DFT results

At the DFT-r2SCAN level, orthorhombic Y2WO6 (yttrium tungsten oxide) in P212121, orthorhombic shows a volume of 13 Å3/atom. Measurements on Y2WO6 (P212121) find a volume of 12.98 Å³/atom (diffraction).
At the Boltzmann equation in r2SCAN level, tetragonal Sn4Ag3SiP6 in I-42m, tetragonal (temperature: 300) shows an orientation-averaged phonon thermal conductivity at 300 K from r²SCAN Boltzmann transport calculations of 0.75 W/m·K, a lowest principal lattice thermal conductivity at 300 K from the phonon Boltzmann equation with r2SCAN force constants of 0.74 W/m·K, a ratio of κL in the most conductive direction to that in the least conductive at 300 K (Boltzmann transport, r²SCAN) of 1.01, an average relative linewidth ⟨Γ/ω⟩ at 300 K from the r2SCAN phonon Boltzmann equation of 4.37 % and a proportion of κL due to wave-like phonon tunnelling at 300 K (Boltzmann equation, r2SCAN) of 26.48 %.
At the Boltzmann equation in PET-MAD, on a structure that the potential relaxed and DFT didn't level, orthorhombic Zn2BeS3 (zinc beryllium sulfide) in Imm2, orthorhombic (temperature: 300) shows an off-diagonal share of the lattice thermal conductivity at 300 K in an MLIP-based BTE calculation of 0.36 %, a Γ_4ph/Γ_total of heat-carrying modes (300 K, BTE, ML potential) of 7.9 %, a Λ at κ_cum/κL = 0.5 (MLP-based phonon BTE, 300 K) of 204.2 nm, a lattice contribution to the a-axis thermal conductivity at 300 K (MLFF + BTE) of 24.68 W/m·K, a b-axis lattice thermal conductivity at 300 K (machine-learned interatomic potential, phonon BTE) of 17.28 W/m·K and a c-axis phonon thermal conductivity κph at T = 300 K (Boltzmann transport equation, MLFF) of 19.02 W/m·K.
At the Boltzmann equation in PET-MAD, on a structure that the potential relaxed and DFT didn't level, trigonal BaMgNi2O6 (barium magnesium nickel oxide) in P-31m, trigonal (temperature: 300) shows an average lattice thermal conductivity at 300 K from the Boltzmann transport equation with a machine-learned potential of 18.13 W/m·K, a κL along the highest-κL direction (BTE, MLIP, 300 K) of 24.44 W/m·K, a MLIP-BTE phonon thermal conductivity at 300 K, minimised over all directions of 5.52 W/m·K, a MLIP-based Boltzmann-transport lattice thermal conductivity anisotropy (highest/lowest direction) at 300 K of 4.43, an isotopically pure mean κL at 300 K (MLIP, BTE) of 19.34 W/m·K and a mean relative phonon linewidth at 300 K (BTE, machine-learning potential) of 0.74 %.
According to DFT-r2SCAN, rhombohedral Co-Ga compound CoGa in R-3, rhombohedral has a theoretical density of 8.79 g/cm3, a ΔE vs. competing phases of 25 meV atom⁻¹, an E_coh per atom of 3.95 eV per atom and an electronic DOS g(EF) of 0.39 per eV per atom.
At the Eliashberg theory (on r2SCAN's linear response, with PBEsol's spin-orbit correction) level, cubic Pt4Sc4Sb3Te in P-43m, cubic (spin-orbit: if heavy) shows a ξ_clean (r²SCAN, incl. spin-orbit coupling correction, if any) of 50 nm, a relative spread of the superconducting gap over the Fermi surface (r2SCAN, with any SOC correction) of 61 % and a λep⟨(ħω)²⟩ of 162 meV².
At the DFT-HSE06 level, tetragonal HfGe2N4 in P4122, tetragonal shows a calculated smallest direct band-gap energy Eg,dir of 1.69 eV, a calculated band gap including spin-orbit coupling of 1.65 eV, a theoretical density of 8.19 g/cm3 and a ΔE vs. competing phases of 224 meV atom⁻¹.
According to DFT-r2SCAN, calcite LuBO3 in R-3c has an electronic dielectric constant of 3.26, a lowest zone-center optical phonon frequency of 104 cm⁻¹ and a maximum zone-center phonon frequency with LO-TO splitting of 1377 cm⁻¹.
At the Boltzmann equation in r2SCAN level, tetragonal CdTh2P2O2 in P-4m2, tetragonal (temperature: 300) shows an orientation-averaged phonon thermal conductivity at 300 K from r²SCAN Boltzmann transport calculations of 7.26 W/m·K, a smallest principal value of the lattice thermal conductivity tensor at 300 K calculated with the r²SCAN functional of 4.12 W/m·K, a r2SCAN anisotropy ratio (max/min) of the lattice thermal conductivity κL at 300 K of 2.1, a mean relative phonon linewidth at 300 K (r2SCAN) of 1.6 % and a proportion of κL due to wave-like phonon tunnelling at 300 K (Boltzmann equation, r2SCAN) of 1.93 %.
At the DFT-HSE06 level, tetragonal FeBeGe (iron beryllium germanide) in I4mm, tetragonal shows a calculated smallest direct band-gap energy Eg,dir of 1.87 eV.
According to DFT-r2SCAN, Be2PN3 in Cmc21 has an electronic part of the relative permittivity at the r²SCAN level of 4.35.
According to DFT-r2SCAN, orthorhombic MgCrVF6 (magnesium chromium vanadium fluoride) in Pmn21, orthorhombic has a theoretical density of 3.63 g/cm3, a ΔE vs. competing phases of 48 meV atom⁻¹ and an E_coh per atom of 4.85 eV per atom.
At the DFT-r2SCAN level, trigonal AlCaON in P3m1, trigonal shows a magnetization M of 0.0 Bohr magnetons per atom.
According to DFT-r2SCAN, orthorhombic Zn3AsS2 in Imm2, orthorhombic has a theoretical density of 4.57 g/cm3, a ΔE vs. competing phases of 119 meV atom⁻¹, an E_coh per atom of 2.79 eV per atom and an electronic DOS g(EF) of 0.27 per eV per atom.
At the DFT-r2SCAN level, cubic ordered Hg0.25Zn0.75 in Pm-3m, cubic shows a volume of 17 Å3/atom.
At the r2SCAN+rVV10 level, tetragonal LiBaBiTe (lithium barium bismuth telluride) in P4/nmm, tetragonal shows a theoretical density of 6.29 g/cm3, a ΔE vs. competing phases of -6 meV atom⁻¹, an E_coh per atom of 3.51 eV per atom and an electronic DOS g(EF) of 0.11 per eV per atom.
At the HSEsol level, orthorhombic AgAu4I5 (silver gold iodide) in C2221, orthorhombic shows an electronic dielectric constant of 5.17, a lowest zone-center optical phonon frequency of 8 cm⁻¹ and a maximum zone-center phonon frequency with LO-TO splitting of 212 cm⁻¹.
According to DFT-HSE06, Li10Au3Zn4GaAl2As10 in C2 has a magnetization M of 0.0 Bohr magnetons per atom.
At the DFT-r2SCAN level, PdSe2 in C2/c shows a lattice thermal conductivity along the a axis at 300 K from the Boltzmann transport equation with r2SCAN of 8.51 W/m·K, a b-axis lattice thermal conductivity at 300 K from the Boltzmann transport equation with r2SCAN of 4.93 W/m·K, a lattice thermal conductivity along the c axis at 300 K (BTE, r2SCAN) of 10.96 W/m·K, a thermal-conductivity-weighted median phonon mean free path at 300 K from r2SCAN BTE calculations of 47.9 nm, an isotopically pure average lattice thermal conductivity at 300 K (r2SCAN, BTE) of 8.61 W/m·K and a fractional four-phonon contribution to the inverse lifetime of heat-carrying phonons at 300 K from Boltzmann transport theory at the r2SCAN level of 8.0 %. Measurements on PdSe2 (Pbca) find a thermal conductivity of 25.35 W/(m K) (nanostructure, 7.2 nm, in the basal plane, 295 K, micro-Raman thermometry).
At the DFT-r2SCAN level, tetragonal LiGaO2 (lithium gallium oxide) in P41212, tetragonal shows a magnetization M of 0.0 Bohr magnetons per atom.
According to Boltzmann equation in the hybrid HSE06, orthorhombic FeOsSi4 (iron osmium silicide) in Cmce, orthorhombic (temperature: 300) has an average lattice thermal conductivity at 300 K (HSE06) of 19.83 W/m·K, a lattice contribution to the thermal conductivity at 300 K, minimized over direction (Boltzmann equation, HSE06 hybrid functional) of 19.22 W/m·K, a ratio of κL along the most conductive direction to that along the least conductive at 300 K (Boltzmann transport, HSE06) of 1.08, a mean phonon Γ/ω (HSE06, 300 K) of 0.4 % and a wave-like tunneling fraction of κL at 300 K from the Boltzmann transport equation with HSE06 of 1.92 %.
According to r2SCAN+D4, rhombohedral LiPt4Te4 (lithium platinum telluride) in R-3m, rhombohedral has a bulk modulus B0 of 66 GPa.
At the Meep, on r2SCAN with the gap of HSE06 level, Y2Ag7O2Br7Cl2 in P4/nmm shows a polarization extinction ratio (PER) of the wire grid at 193 nm of 28.9 dB and a transmission of the wire grid at 193 nm of 28 %.
According to r2SCAN+rVV10, the (01-15) surface of FeO(OH) in R3m has a γ_surf of 0.9 J/m^2. Experimentally, FeO(OH) (lepidocrocite (γ), Cmcm) has a mean surface energy of 0.62 J/m² (surface enthalpy, unhydrated surface).